formula; space group; system; method; remark; maximum zone-center phonon frequency (no LO-TO splitting) [cm⁻¹]; measured
cubic ZrCaF6; -; -; HSE06; without LO-TO splitting; 629; highest zone-centre phonon = 637 cm⁻¹ (powder, 295 K, micro-Raman)
La2InTe; Cmcm; -; PET-MAD-S 1.6 (machine-learned potential); without LO-TO splitting; 149; -
Ga7AsSb6; R3m; -; r²SCAN; without LO-TO splitting; 251; -
Mg2SeTe; P3m1; at p = 1.5 GPa; r²SCAN; without LO-TO splitting; 308; -
GaPdHf; P-6m2; -; PBEsol; without LO-TO splitting; 233; -
W3NbCN3; Amm2; -; PBEsol; without LO-TO splitting; 667; -
SnSi3; Pmmn; -2.25% biaxial strain in the (010) plane, other dimensions held; PBEsol; without LO-TO splitting; 511; -
Mo2S2SeTe; P3m1; -; rVV10; without LO-TO splitting; 356; -
KS8; I4/mmm; -; PBEsol; without LO-TO splitting; 681; -
Hg2Mg2S3Se; P3m1; -; PET-OMat-S (machine-learned potential); without LO-TO splitting; 339; -
CuHf2Bi3; P-4m2; -; PET-OMat-S (machine-learned potential); without LO-TO splitting; 135; -
Mo3TiSi2C6; P3m1; ε_[0001] = +0.75%, uniaxial; r²SCAN; without LO-TO splitting; 757; -
PtRh2Mo3; P-6m2; fixed Mo3Rh2Ni cell; HSE06; without LO-TO splitting; 243; -
Nb3N; P-6m2; -; HSE06; without LO-TO splitting; 575; -
YPtP; P-6m2; -; HSE06; without LO-TO splitting; 327; -
Al3RhIr2Mg3; P-62m; -; PET-OMAD-S (machine-learned potential); without LO-TO splitting; 374; -
InSiTe3; P-31m; +0.8% biaxial strain in the (0001) plane; MACE-MPA-0+D3(BJ) (machine-learned potential); without LO-TO splitting; 490; -
NiSiO3; R-3; -1.5% uniaxial strain along [0001]; MACE-MPA-0 (machine-learned potential); without LO-TO splitting; 775; -
Ba2ZrTiO6; Fm-3m; -; PBEsol; without LO-TO splitting; 780; -
NaRb2P; P63/mmc; -; PET-OMAD-S (machine-learned potential); without LO-TO splitting; 169; -
NbTaP2; Pmm2; -; HSE06; without LO-TO splitting; 410; -
Hg4SSe3; Pmmm; -; SevenNet-0 (machine-learned potential); without LO-TO splitting; 170; -
SnCa2GeSe4; P2/m; -; PBEsol; without LO-TO splitting; 220; -
WGe5C6; C222; at 12 GPa; GFN1-xTB (tight binding); without LO-TO splitting; 756; -